DFT results

formula; space group; system; functional; remark; theoretical E_g [eV]; measured
CuAu-ordered GaAlN₂; P-4m2; -; LDA; -; 3.02; -
TlAlSiO4; P63; -; HSE06@PBE; -; 5.70; -
Sb2SeTe2; -; sheet, +0.5% uniaxial strain along a shortest lattice vector; PW91; -; 0.85; -
cadmium metaarsenate; P-31m; with the lattice vectors of MnAs₂O₆; MS2; -; 2.45; -
HfZr₃O₈; Amm2; -3% equibiaxial strain in (001), other strain components zero; PBE; -; 4.30; -
Ta₃VO₁₀; P4mm; with the lattice vectors of Ta₃NbO₁₀; TPSS; -; 0.22; -
B3PSb2; P3m1; +2% biaxial strain in the (0001) plane, other dimensions held; PBE+SOC; -; 0.49; -
Zr₄CN₃; Cmmm; (001) in-plane biaxial strain of +1.5%; RPBE; -; 0.00; -
antifluorite sodium selenide; Fm-3m; -2% strain applied along the [001] axis; PBEsol; -; 2.00; -
CdZn3Te4; Cm; at 12 GPa; PBE; -; 0.86; -
potassium aurate; P-3m1; with the lattice vectors of AgAuO₂; PBEsol; -; 0.00; -
CaIn₂ZrO₆; R32; with the lattice vectors of PbIn₂ZrO₆; HSE06@PBE; -; 3.89; -
calcium iodide; Pnnm; -; PBE0; -; 5.27; CaI2 (P-3m1): band gap 6.0 eV
B3 silver(I) chloride; -; +2% strain applied along the [110] axis; PBE; -; 1.27; unstrained AgCl (Fm-3m): band gap 3.25 eV
GaAl₂SbAs₂; P3m1; -; WC; -; 0.00; -
LiBGeO₄; I-4; -; HSE06@PBE; -; 6.44; -
GeSi₄C₅; P3m1; -; r²SCAN; -; 2.15; -
HfZrSe3Te; P3m1; +0.5% biaxial strain in the (0001) plane; rev-vdW-DF2; -; 0.00; -
cubic perovskite rubidium magnesium fluoride; Pm-3m; -; vdW-DF; -; 6.85; -
altaite (lead(II) telluride); -; -; GW (G0W0 from LDA); -; 1.01; band gap 0.31 eV (direct)
Ba3Mn2S8; R-3m; -; PBEsol; not the ground state; 0.00; -
Al₃PNSb; Imm2; with the lattice vectors of Ga₃PNSb; PBE+D4; -; 0.00; -
bismuth oxysulfide; I4/mmm; -; HSE06; -; 1.51; -
SnSi₃C₄; P3m1; -; PBE+D3(BJ); -; 1.09; -
MgMnOS; Cm; +3.6% strain applied along the [100] axis; B3LYP; -; 2.07; -
ScInN₂; P3m1; -; GW (G0W0 from PBE); -; 2.16; -
InGaS₂; P-3m1; (0001) in-plane biaxial strain of -1.5%; PBE+D3(BJ); -; 1.32; -
SnSiO4; F-43m; -; HSE06@PBE; -; 4.94; -
Mg₅Zn₃O₈; R3m; -; PBE; -; 1.84; -
Ge₂SiN₄; Cc; -2% strain applied along the [010] axis; HSE06; -; 4.29; -
B3 aluminium phosphide; -; +2.25% equibiaxial strain in (001), other strain components zero; HSE06; -; 2.33; unstrained AlP (F-43m): band gap 2.52 eV (0 K, indirect)
Co₅Cu₃; P-6m2; with the lattice vectors of Co₅Pd₃; PW91; -; 0.00; -